DFT results

Sn2TiSe6 in R-3, No. 148 / r2SCAN+D3(BJ) / average volume per atom: 25.1 Å^3/atom
YNi2Ge2 in I4/mmm, No. 139 / r²SCAN / average DOS within approximately ±0.2 eV of the Fermi level: 0.634 states/eV per atom / orientationally averaged unscreened plasma frequency: 4.862 eV / basal-plane Drude plasma energy ħω_p: 4.432 eV / intraband plasma energy for polarisation parallel to the c axis: 5.625 eV / product of resistivity and electron mean free path, averaged over directions: 11.43 10⁻¹⁶ Ω m² / basal-plane ρλ: 12.48 10⁻¹⁶ Ω m²
Sc2InN3 in I4/mmm, at 20 GPa / r²SCAN / unit cell dimension a: 3.136 Å / c-axis lattice parameter: 13.36 Å / density: 6.234 g cm⁻³ / nearest-neighbor distance averaged over all atoms: 2.181 Å / minimum first-shell distance around N: 2.163 Å / distance from N to its farthest first-shell neighbor: 2.282 Å
NbSn3S8 in P-3m1, at 0.5 GPa / rVV10 / calculated band gap Eg: 0.00 eV
Rb3NaLiI5 in Imm2, No. 44 / r2SCAN+D3(BJ)-ATM / electron effective mass: 0.31 mₑ
Ca2V2O7 in P-1, No. 2, +1% biaxial strain parallel to (001) / r²SCAN / average volume per atom: 13.3 Å^3/atom
CuAu-I-type IrMn, uniaxial strain ∥ [001]: +2.25%, transverse dimensions constant / PBEsol+SOC / net magnetic moment μ: 0.00 μB per atom
Cd4HgSeTe4 in I-4 / r2SCAN0+SOC / calculated Eg^dir: 1.781 eV
Ta2Nb4Mo5W in I4/mmm / r2SCAN+SOC / average DOS within approximately ±0.4 eV of the Fermi level: 0.714 states/eV per atom / E_mix (ref. TaNb2Mo3 and TaNb2W3, both P4/mmm): -0.661 meV/atom
Ca2Ir2AlSi in P4mm, No. 99 / PBEsol (remark: without LO-TO splitting) / highest optical phonon frequency at Γ: 355 cm⁻¹
WRu3Al2 in P4/mmm, No. 123 / PBEsol / elastic constant C33: 374.3 GPa / elastic constant C44: 135.8 GPa / νH: 0.298 / polycrystalline P-wave velocity: 6.048 km/s / transverse elastic wave velocity in the polycrystal: 3.241 km/s / θD from elastic constants: 450.7 K
MgSc2GeO6 in R-3, No. 148 / HSE06 / calculated Eg^dir: 6.679 eV
Ta3Nb2Ag in P4/mmm, No. 123 / MS0 / calculated band gap Eg: 0.00 eV
zinc-blende Si0.5Ge0.5 in F-43m, No. 216 / r²SCAN (remark: without LO-TO splitting) / highest optical phonon frequency at Γ: 415 cm⁻¹; vs experimental value: Si0.5Ge0.5 (diamond-type random alloy, Fd-3m): highest zone-centre phonon = 490 cm⁻¹ (film, 300 K, Raman scattering)
RbKCaH4 in I4mm, No. 107, shear strain of +3.6% between the [001] and [100] directions / PBEsol / ε(0): 12.9
NaAu in Fm-3m / PBEsol / average volume per atom: 25.4 Å^3/atom